Computed values

Formula & Space group & Case & Method & Remark & Result & observed \\
\hline
Ge3Si3N8 & R3 & - & PBEsol+D3 & doubtful & hole conductivity effective mass (directional harmonic mean) 1.465 m_0 & - \\
hexagonal MoP & - & +2.4% (0001) biaxial strain & rSCAN & - & volume 14.9 Å³/atom & unstrained MoP (P-6m2): volume = 14.35 Å³/atom (diffraction) \\
GeBi2Se2Te2 & I-4m2 & - & optB86b-vdW & - & formation energy per atom -0.12 eV atom⁻¹ & - \\
Al4B4N4As3P & P-6m2 & +4.5% (0001) biaxial strain, out-of-plane dimension fixed & r2SCAN+D3(BJ)-ATM & - & energy relative to the unstrained structure 98.12 meV atom⁻¹; mean in-plane stress σ∥ (positive = tensile) 20.09 GPa & - \\
TiSnS3Se & P3m1 & - & MS2 & doubtful: the gap is so narrow that the bands may be inverted & hole conductivity effective mass (directional harmonic mean) 0.200 m_0 & - \\
Li4Cd2SiGeO8 & Pm & - & r2SCAN & doubtful: it includes the strain energy of another functional's geometry & formation energy per atom -2.16 eV atom⁻¹ & - \\
Y2Zr3Al3 & Amm2 & - & PBE & - & formation energy per atom -0.12 eV atom⁻¹ & - \\
K2Bi4S7 & C2/c & - & WC & doubtful & hole conductivity effective mass (directional harmonic mean) 1.812 m_0 & - \\
LiMoN2 & R3m & +1% (10-10) biaxial strain & PBE & - & density of states within about 0.2 eV of the Fermi energy 0.642 states/eV per atom; average vF 2.909 10⁵ m/s; energy relative to the unstrained structure 1.755 meV atom⁻¹; mean in-plane stress σ∥ (positive = tensile) 3.084 GPa & - \\
ordered CoCl1.5Br1.5 & - & two-dimensional crystal & LDA & doubtful & VBM depth below vacuum 6.48 eV & - \\
ordered Sb2Se0.5Te2.5 & Cm & - & rev-vdW-DF2 & - & volume 31.6 Å³/atom & - \\
WTiCN & P-3m1 & -1.5% (0001) biaxial strain & PBEsol & - & out-of-plane strain normal to (0001) 1.034 % & - \\
Pt2Si3 & P63/mmc & -2.25% biaxial strain in the (0001) plane & PBE & - & volume 15.8 Å³/atom & - \\
YCrO3 & Pnma & -0.5% (001) biaxial strain & MACE-MPA-0 (machine-learned potential) & not the ground state & volume 11.4 Å³/atom & - \\
Ti2TaNbCo8 & R3m & - & PBEsol & - & density of states within about 0.4 eV of the Fermi energy 1.412 states/eV per atom & - \\
FeNiGe2O6 & R-3 & - & PBE & not the ground state; doubtful & net magnetization 0.60 μB per atom & - \\
LaTaN2O & Fmmm & - & PBE0@PBE & - & calculated Eg (direct) 2.470 eV & LaTaN2O (alloy, Imma): band gap = 2.0 eV (optical measurement) \\
Cu5Co3 & P-6m2 & - & SevenNet-0 (machine-learned potential) & - & volume 12.7 Å³/atom & - \\
NbCu & P63/mmc & - & PET-OMat-S (machine-learned potential) & - & bulk modulus K 146 GPa & - \\
Ga2B2N3P & Pmm2 & - & LDA & - & density of states within about 0.2 eV of the Fermi energy 0.184 states/eV per atom & - \\
Li3Os3PdO8 & R-3m & - & SCAN & - & density of states within about 0.4 eV of the Fermi energy 0.277 states/eV per atom; near-EF spin polarization -90.33 %; maximum local spin moment 1.112 μ_B & - \\
alpha-Cr2O3 & - & - & PBEsol & - & volume 9.3 Å³/atom & volume = 9.62 Å³/atom (diffraction) \\
MgHg3SeTe3 & P4/mmm & - & MACE-MPA-0 (machine-learned potential) & - & formation energy per atom -0.24 eV atom⁻¹ & - \\
W2MoTaS8 & P-6m2 & - & GFN1-xTB (tight binding) & - & bulk modulus K 61 GPa & - \\
GaTe & - & two-dimensional crystal & WC & - & E_vac − E_CBM 3.82 eV & - \\
CdSeMoO6 & - & two-dimensional crystal, ε_biax = -1.5% in plane & PBEsol & - & CBM effective mass 1.64 m_0 & - \\
LuYSc2O6 & P4/mmm & - & PBEsol & - & CBM effective mass 0.52 m_0 & - \\
AgCuS & Cmcm & under uniaxial strain of +2.4% in the [100] direction & PBEsol & - & volume 17.6 Å³/atom & unstrained AgCuS (Cmcm): volume = 18.00 Å³/atom (diffraction) \\
W2TeMoO12 & Pmmm & - & PBEsol & - & volume 13.7 Å³/atom & - \\
rutile TiO2 & - & -1.5% (001) biaxial strain & GFN1-xTB (tight binding) & - & lowest zone-centre optic mode frequency (negative when imaginary) -181.1 1/cm & - \\
InGa2As2Sb & Imm2 & - & PBEsol & - & θD from elastic constants 266.1 K & - \\
ordered MgS0.5Te0.5 & P3m1 & +2% (11-20) biaxial strain & PBEsol & - & volume 28.0 Å³/atom & - \\